First-principles data

MnP-type palladium monogermanide (Pnma)
functional: r2SCAN+rVV10
lattice constant a: 5.743 Å
lattice constant b: 3.556 Å
lattice constant c: 6.245 Å
measured: a = 5.8, b = 3.5 Å (powder, X-ray diffraction, on the paper's own axes)

chalcopyrite zinc germanium arsenide (I-42d)
functional: rVV10
energy of formation: -0.15 eV per atom
measured: formation enthalpy -0.19 eV/atom

L12 Rh<sub>3</sub>Th
functional: r2SCAN+rVV10
lattice constant a: 4.086 Å
measured: a = 4.11 Å (AuCu3 type, polycrystal, 298 K, about 2% off stoichiometry, Rh-poor, X-ray powder diffraction)

Ca<sub>3</sub>Cr<sub>2</sub>O<sub>12</sub>Si<sub>3</sub> garnet
functional: r2SCAN+D3
isotropic shear modulus: 97.2 GPa
isotropic Young's modulus: 244 GPa
isotropic Poisson's ratio: 0.254
elastic constant C11: 318 GPa
elastic constant C12: 89.4 GPa
elastic constant C13: 89.4 GPa
measured: shear modulus 92 GPa (uvarovite garnet), C11 304 GPa (uvarovite, garnet, single crystal, 298 K), C12 91 GPa (uvarovite, garnet, single crystal, 298 K)

ScPd (Pm-3m)
functional: HSE06+D3
volume: 17.0 Å³ per atom
measured: volume 17.69 Å³/atom (diffraction)

GaNTi<sub>2</sub> MAX phase
functional: DFT (PBE)
bulk modulus: 158 GPa
measured: bulk modulus 189 GPa (anvil cell compression)

Cs<sub>5</sub>P<sub>5</sub>Se<sub>12</sub> (P-4)
functional: r2SCAN meta-GGA
lattice constant a: 14.173 Å
lattice constant c: 7.633 Å
measured: a = 13.968, c = 7.546 Å (292 K, diffraction)

In<sub>2</sub>Te<sub>3</sub> (diindium tritelluride) (Imm2)
functional: r2SCAN+rVV10
lattice constant a: 4.377 Å
lattice constant b: 13.180 Å
lattice constant c: 6.246 Å

cubanite (CuFe2S3) (Pnma)
functional: RPBE
volume: 19.0 Å³ per atom
measured: volume 18.65 Å³/atom (diffraction)

Ta3N5 (Cmcm)
functional: PBE+D3
remark: the highest polar mode's
TO phonon at Γ: 841 cm⁻¹

yttrium iron boride Y<sub>2</sub>Fe<sub>14</sub>B (P4<sub>2</sub>/mnm)
functional: B3LYP
net moment: 2.10 μB per atom
measured: saturation moment per atom 1.85 μB (tetragonal, 4.2 K)

Re3B (Cmcm)
functional: optB88-vdW
volume: 12.6 Å³ per atom
measured: volume 12.21 Å³/atom (diffraction)

YPtSb (yttrium platinum antimonide) (F-43m)
functional: HSE06, corrected for spin-orbit coupling
calculated least direct gap: 0.65 eV
measured: band gap 0.16 eV (high-temperature resistivity)

HfAu3 (Pmmn)
functional: HSEsol
volume: 17.5 Å³ per atom

rock-salt lead(II) sulfide
functional: r2SCAN+D3
electronic permittivity: 14.4
measured: electronic permittivity 17.9 (298 K)

cubic spinel zinc gallate
functional: rev-vdW-DF2
volume: 10.6 Å³ per atom

Mn2SiO4 (Pnma)
functional: RPBE
spin moment of Mn: 4.04 μB
measured: ordered moment 4.33 μB (tephroite, single crystal, for Mn, 20 K, M2 site, antiferromagnetic component, in applied magnetic field, polarized neutron diffraction)

fcc elemental silver
functional: BLYP
isotropic shear modulus: 17.3 GPa
isotropic Young's modulus: 47.9 GPa
isotropic Poisson's ratio: 0.385
elastic constant C11: 82.9 GPa
elastic constant C12: 62.7 GPa
elastic constant C13: 62.7 GPa
measured: shear modulus 30 GPa (bulk), Young's modulus 83 GPa (fcc), Poisson's ratio 0.37 (fcc), C11 120 GPa (fcc, single crystal, 298 K), C12 93 GPa (single crystal, 300 K)

skutterudite PrRu4P12
functional: BEEF-vdW
elastic constant C33: 284 GPa
elastic constant C44: 102 GPa
elastic constant C66: 102 GPa

Sc5Ge3 (P63/mcm)
functional: optB88-vdW
energy of formation: -0.88 eV per atom

Ta2AlC MAX phase (P63/mmc)
functional: OFR2
lattice constant a: 3.070 Å
lattice constant c: 13.885 Å
measured: a = 3.07, c = 13.8 Å (MAX phase)

zircon terbium vanadate
functional: DFT (PBE)
energy of formation: -3.04 eV per atom

Ni3Sn-type CdMg<sub>3</sub>
functional: optB88-vdW
volume: 21.6 Å³ per atom

CInTi<sub>2</sub> MAX phase
functional: HSE06+D3
energy of formation: -0.84 eV per atom